GeSSe, two-dimensional crystal / DFT-PBE (remark: doubtful) / ionization potential 5.98 eV
zinc blende InSb, (001) in-plane biaxial strain of +3% / DFT (LDA) / energy relative to the unstrained cell 10.63 meV/atom / mean in-plane stress, positive in tension 1.680 GPa
PbSnSeTe [P4/mmm, No. 123], (001) in-plane biaxial strain of +3% / DFT-PBE / volume 33.4 Å³/atom
TaNbAsP [Imm2, No. 44], uniaxial strain ε = -3% along [100] / DFT-PBEsol (remark: doubtful: the k-mesh, or the interpolation on it, may be too coarse) / density of states within about 0.2 eV of the Fermi level 0.168 states/eV per atom / mean Fermi velocity 3.666 10⁵ m/s
SiGe [R-3m], -0.75% biaxial strain in the (0001) plane / DFT-PBEsol / lattice constant a 3.899 Å / lattice constant c 19.32 Å / density 3.944 g/cm³ / mean distance to the nearest neighbour 2.390 Å / shortest distance from Ge to its first shell of neighbours 2.405 Å / longest distance from Ge to its first shell of neighbours 2.416 Å
Ag4Bi [Ccce, No. 68] / MACE-MPA-0 (machine-learned potential) (remark: without LO-TO splitting) / highest zone-center phonon 151 cm-1
Hg3SeTe2 [P-3m1, No. 164] / DFT-PBEsol / density 10.07 g/cm³ / mean distance to the nearest neighbour 2.929 Å / lattice constant a 4.169 Å / lattice constant c 10.25 Å / mean distance from the Hg site to its 6 nearest neighbours 2.953 Å
InBSb2 [P3m1, No. 156], (11-20) in-plane biaxial strain of -1.6% / PBE+D3(BJ) / theoretical band gap 0.00 eV
GeSi6C7 [I-4m2] / GFN1-xTB (tight binding) / volume 11.4 Å³/atom
Ga2HgSn [Cm, No. 8] / DFT-r2SCAN / formation energy 0.14 eV/atom
alpha-GaN / DFT-PBEsol (remark: without LO-TO splitting) / highest zone-center phonon 678 cm-1 [expt.: highest zone-centre phonon 692 cm⁻¹ (300 K, inelastic x-ray scattering)]
InGaS2 [P-6m2, No. 187] / PBE+D3(BJ) / hole mass (harmonic mean over directions) 0.353 m_e / shear modulus (Hill average) 18.97 GPa / Young's modulus (Hill average) 47.56 GPa / elastic constant C11 89.73 GPa / elastic constant C12 26.99 GPa
ScInGa2S6 [R3, No. 146] / DFT-PBEsol / electron effective mass 0.40 m_e
InAlPI [P4mm, No. 99] / rev-vdW-DF2 / volume 27.1 Å³/atom
Au3Ag2Sn [C2/m], -2.4% biaxial strain in the (001) plane / DFT (LDA) / volume 17.1 Å³/atom
PbFCl-type SrFCl, (001) in-plane biaxial strain of +2.4% / DFT-PBEsol / electron effective mass 0.55 m_e
Ba3ZrTi2O9 [P4mm, No. 99], (001) in-plane biaxial strain of +0.75% / rigid-ion Morse (force field) / volume 13.7 Å³/atom
InGaPAs [Pmn21, No. 31], (001) in-plane biaxial strain of -1% / DFT-PBE / hole mass (harmonic mean over directions) 0.060 m_e / energy relative to the unstrained cell 1.587 meV/atom / mean in-plane stress, positive in tension -0.980 GPa
In4NPAs2 [R3m] / MACE-MPA-0 (machine-learned potential) / volume 25.1 Å³/atom
Hf2Si3C5 [R3m, No. 160], ε_biax = +3% in the (0001) plane, all other strains zero / DFT-PBE / mean distance to the nearest neighbour 1.976 Å / shortest distance from C to its first shell of neighbours 1.871 Å / longest distance from C to its first shell of neighbours 2.130 Å
YAgSTe [Pmm2] / GW (G0W0@PBE) / theoretical smallest direct gap 1.315 eV
Ba3GeSe4 [Pm-3m, No. 221] / DFT-PBEsol / bulk modulus 43 GPa
YHfC2 [R-3m, No. 166], at the lattice parameters of YNbC2 / DFT (LDA) / theoretical band gap 0.00 eV
Ru3Ti [Immm] / PET-MAD-S 1.6 (machine-learned potential) / bulk modulus 234 GPa
PbSiC2 [P-4m2, No. 115] / DFT (LDA) / formation energy 0.73 eV/atom
HfZrO4 [P21/c] / SevenNet-0 (machine-learned potential) / energy relative to the R-3m structure -41.59 meV/atom
MoS2, two-dimensional crystal, uniaxially strained by +3% along a shortest lattice vector, transverse dimensions unchanged / DFT-PBE / theoretical smallest direct gap 1.522 eV
Sc2AlGaO6 [R3, No. 146], (0001) in-plane biaxial strain of +1.2% / DFT-PBE / theoretical band gap 4.23 eV
InAl5 [P2/m, No. 10], uniaxial strain ε = +1.2% along [001] / PET-MAD-S 1.6 (machine-learned potential) / volume 17.6 Å³/atom
VMn7C2 [P4/mmm, No. 123] / vdW-DF-C09 (remark: doubtful) / density of states at the Fermi level 0.850 states/eV per atom / largest spin moment on one atom 2.456 μB
AlTaO4 [Cmmm, No. 65] / MACE-MPA-0 (machine-learned potential) / shear modulus (Hill average) 111.2 GPa / Young's modulus (Hill average) 282.0 GPa / Poisson's ratio (Hill average) 0.268 / longitudinal speed of sound in a polycrystal 7.033 km/s / transverse speed of sound in a polycrystal 3.961 km/s / elastic Debye temperature 597.0 K
Mg5S2Se3 [I-4m2, No. 119] / optB86b-vdW / formation energy -1.39 eV/atom